Computed values

| Compound | Space group | Case | Functional | Remark | Result | expt. |
|---|---|---|---|---|---|---|
| monoclinic Ag4Cd2Si2Se7S | Pm | - | AM05 | doubtful: it includes the strain energy of another functional's geometry | Ag2CdSiS4–Ag2CdSiSe4 mixing energy (Pmn21 endmembers as reference) -0.522 meV atom⁻¹ | - |
| trigonal Sc2InN3 (scandium indium nitride) | P-3m1 | at 4 gigapascals | mBEEF | - | computed band-gap energy 1.55 eV | - |
| tetragonal Cs2CaMgP2 (cesium calcium magnesium phosphide) | P-4m2 | - | DFT-PBEsol | - | direction-averaged n(0) 2.544 | - |
| cubic CaYCuZn intermetallic | F-43m | - | SG4 | - | volume per atom 21.5 Å³ per atom | - |
| orthorhombic RbNa2H3 (rubidium sodium hydride) | Immm | ε_[001] = +1.5%, uniaxial | PET-MAD-S 1.6 (machine-learned potential) | - | lowest Γ-point phonon frequency excluding acoustic modes (imaginary reported as negative) 79.62 cm⁻¹ | - |
| orthorhombic Si2Ge3C | Imm2 | +0.5% equibiaxial strain in (001) | DFT-HSE06 | - | volume per atom 17.9 Å³ per atom | - |
| hexagonal NbPdGa intermetallic | P-6m2 | - | PET-OMat-S (machine-learned potential) | - | lowest Γ-point phonon frequency excluding acoustic modes (imaginary reported as negative) 106.3 cm⁻¹ | - |
| rutile IrO2 | - | -2.4% equibiaxial strain in (110) | PET-OMAD-S (machine-learned potential) | - | ΔE vs. the undeformed cell 28.80 meV atom⁻¹; average of the two in-plane principal stresses (tension taken as positive) -19.23 GPa | - |
| rhombohedral C5P4 | R3c | at 0.5 gigapascals | HSE06+D3(BJ) | - | computed smallest direct gap 3.371 eV | - |
| SrAuAg | P-6m2 | - | DFT (LDA) | - | density of states N(E) averaged over approximately EF ± 0.2 eV 0.325 states/eV per atom; ⟨vF⟩ 7.376 10⁵ m/s | - |
| Bi2O2Se | I4/mmm | - | BEEF-vdW | - | volume per atom 19.5 Å³ per atom | volume 18.49 Å³/atom (diffraction) |
| monoclinic SrZnGa2O5 (strontium zinc gallium oxide) | C2 | - | DFT (LDA) | doubtful: it includes the strain energy of another functional's geometry | ΔEf -2.13 eV/atom | - |